Computed values

## KCu₂NbS₄ (potassium copper niobium sulfide) in Ama2, no. 40
r²SCANh results
volume: 23.7 Å³ per atom

## glauberite (sodium calcium sulfate)
r2SCAN results
volume: 12.6 Å³ per atom
expt.: volume 12.88 Å³/atom (diffraction)